Calculated properties

intermetallic TaVWRu (P4mm) by MS0 => cell volume per atom 14.9 Å³/atom
MoWGe$_4$ (molybdenum tungsten germanide) (Cmmm), pressurized to 3 GPa by DFT-HSE06 => cell volume per atom 14.7 Å³/atom
TaGe (tantalum germanide) (I4$_1$md) by TM => cell volume per atom 17.5 Å³/atom
AuIn$_3$As$_2$Te$_2$ (P$\bar{4}$m2), pressurized to 2 GPa by PBEsol+D4 => cell volume per atom 28.8 Å³/atom
CuAu-type copper indium disulfide, -1.5% isotropic strain within the (110) plane by LC-ωPBE => cell volume per atom 20.4 Å³/atom [lab value: unstrained CuInS2 (I-42d): volume 21.20 Å³/atom (diffraction)]
intermetallic IrAl$_5$ (Pmmm) by DFT-HSE06 => cell volume per atom 15.0 Å³/atom
Si2CGe (Fmm2) by HSE12s => cell volume per atom 16.2 Å³/atom
Mn$_2$As$_3$P$_5$ (P1) by HISS => cell volume per atom 15.4 Å³/atom
trigonal barium silicide, -0.75% isotropic strain within the (0001) plane by HSEsol => cell volume per atom 24.4 Å³/atom [lab value: unstrained BaSi2 (P-3m1): volume 25.20 Å³/atom (diffraction)]
In4P3Te (Pm-3m) by TM => cell volume per atom 22.4 Å³/atom
YNiSb (yttrium nickel antimonide) (F$\bar{4}$3m) by PET-OMat-S (machine-learned potential) => cell volume per atom 21.4 Å³/atom [lab value: volume 20.96 Å³/atom (diffraction)]
GeSn2Te3 (C2/m) by DFT-r2SCAN => cell volume per atom 30.3 Å³/atom
cubic boron monoarsenide (F$\bar{4}$3m) by DFT (LDA) => cell volume per atom 13.4 Å³/atom [lab value: volume 13.63 Å³/atom (diffraction)]
Ga$_2$Al$_3$N$_5$ (gallium aluminum nitride) (R3m), pressurized to 4 GPa by DFT-PBEsol => cell volume per atom 10.6 Å³/atom
intermetallic Fe$_7$Al$_2$ (P$\bar{3}$m1), pressurized to 3 GPa by DFT-r2SCAN => cell volume per atom 11.8 Å³/atom
AgGeTaO$_5$ (C2/c) by MACE-MPA-0 (machine-learned potential) => cell volume per atom 13.8 Å³/atom